hexagonal diamond Si (space group P63/mmc) was studied in HSE06 hybrid DFT (remark: without LO-TO splitting), where its highest Γ-point phonon frequency equals 523 cm⁻¹. Experimentally, Si (P63/mmc) has a highest zone-centre phonon of 516 cm⁻¹ (4-layer polytype, powder, Raman at room temperature).
MgSe (space group R3m) (+0.8% uniaxial strain parallel to [1-100]) was studied in PET-MAD-S 1.6+D3(BJ) (machine-learned potential) (remark: without LO-TO splitting), where its highest Γ-point phonon frequency equals 323 cm⁻¹.
Ni2GeO6 (space group C2/m) (at the lattice parameters of Pd2GeO6) was studied in rVV10 (remark: without LO-TO splitting), where its highest Γ-point phonon frequency equals 535 cm⁻¹.
Within r2SCAN meta-GGA, TaW5 (space group Cmmm) (uniaxial ε_[001] = -3.6%, ε⊥ = 0) (remark: without LO-TO splitting) is found to have a highest Γ-point phonon frequency of 246 cm⁻¹.
GaAl3As2Bi2 (space group P3m1) was studied in PET-MAD-S 1.6 (machine-learned potential) (remark: without LO-TO splitting), where its highest Γ-point phonon frequency equals 349 cm⁻¹.
Within HSE06 hybrid DFT, Hf2Mn3Ga (space group R-3m) (remark: without LO-TO splitting) is found to have a highest Γ-point phonon frequency of 336 cm⁻¹.
Within PET-OMat-S (machine-learned potential), PdNiSn2 (space group P4/mmm) (remark: without LO-TO splitting) is found to have a highest Γ-point phonon frequency of 150 cm⁻¹.
Within DFT (PBEsol), K2PdSe2 (space group Immm) (remark: without LO-TO splitting) is found to have a highest Γ-point phonon frequency of 236 cm⁻¹.
Within r2SCAN meta-GGA, SnSi4C (space group Imm2) (external pressure of 8 GPa) (remark: without LO-TO splitting) is found to have a highest Γ-point phonon frequency of 602 cm⁻¹.
Within DFT (PBEsol), InGa2AlSb4 (space group I-42m) (remark: without LO-TO splitting) is found to have a highest Γ-point phonon frequency of 319 cm⁻¹.
Within PET-OMAD-S (machine-learned potential), MgCd2Se3 (space group Cmc21) ((001) plane strained biaxially by +2%) (remark: without LO-TO splitting) is found to have a highest Γ-point phonon frequency of 261 cm⁻¹.
Within PET-OMat-S (machine-learned potential), YIr2GeP (space group I4mm) (remark: without LO-TO splitting) is found to have a highest Γ-point phonon frequency of 400 cm⁻¹.
Within DFT (PBEsol), Mo2Ru3Ni (space group P-6m2) (+6.75% shear deformation between [11-20] and [1-100]) (remark: without LO-TO splitting) is found to have a highest Γ-point phonon frequency of 249 cm⁻¹.
Within PET-OMAD-S (machine-learned potential), MgLaCu2 (space group P63/mmc) (remark: without LO-TO splitting) is found to have a highest Γ-point phonon frequency of 231 cm⁻¹.
Within r2SCAN+D3(BJ), Pt3Te5Se (space group R3) (remark: without LO-TO splitting) is found to have a highest Γ-point phonon frequency of 179 cm⁻¹.
Y6Co4NiPd (space group I4/mmm) (-1.2% uniaxial strain parallel to [100]) was studied in DFT (PBEsol) (remark: without LO-TO splitting), where its highest Γ-point phonon frequency equals 201 cm⁻¹.